First-principles data

La2Rh4CuSn3 in P-4m2 / DFT-r2SCAN / lattice parameter along the a axis: 4.367 Å / c: 10.96 Å
Al8Mo3 in C2/m / SG4 / electronic density of states near the Fermi level (within about 0.4 eV): 0.202 states/eV per atom
In2GeGa2Te5 in Cm, Al substituting for Ga (site 2 of 2), 1 in 6 / r2SCAN+SOC / electronic density of states near the Fermi level (within about 0.4 eV): 0.343 states/eV per atom
GaCoLa3S7 in P6_3, point defect Cu_i^{0}, 24-atom cell / TASK / net spin magnetization integrated over the cell: 5 Bohr magnetons / largest local magnetic moment (spin contribution): 2.324 Bohr magnetons
AlGaTa4C2 in P-6m2, (11-20) face, 4.6 Å film / DFT-HSE06 (remark: doubtful: it includes the strain energy of another functional's geometry) / surface energy γ: 2.82 J m⁻²
MoRu4Co in P-6m2 / DFT-PBEsol (remark: without LO-TO splitting) / highest phonon wavenumber at q = 0 (without LO–TO splitting): 281 1/cm
Cd5Se2Te3 in Imm2 / PET-OMat-S (machine-learned potential) / atomic volume: 33.7 Å^3/atom
Bi3Sc10Sb5Te2 in Amm2 / DFT-r2SCAN / atomic volume: 26.0 Å^3/atom
Ga7PdY2 in P-4m2, point defect Al_Ga (site 2 of 5), 1 in 28 / DFT-r2SCAN / energy of substitution: -0.04 eV
Cu2ZnSnO4 in C2/m, neutral Zn-on-Sn antisite, 32-atom cell, from the pure elements / r2SCAN+D3(BJ) / defect formation energy: 1.73 eV
Pb3MgS4 in C2/m, point defect P_S (site 4 of 5), 1 in 24 / DFT-PBEsol / lattice parameter along the a axis: 6.976 Å / lattice parameter b: 4.018 Å / c: 26.98 Å / ⟨d⟩ from the doped site to its 6 NNs: 2.779 Å / change in cell volume per atom: -0.100 %
zincblende magnesium sulfide / SCAN / atomic volume: 22.6 Å^3/atom [expt.: MgS (Fm-3m): volume 17.61 Å³/atom (diffraction)]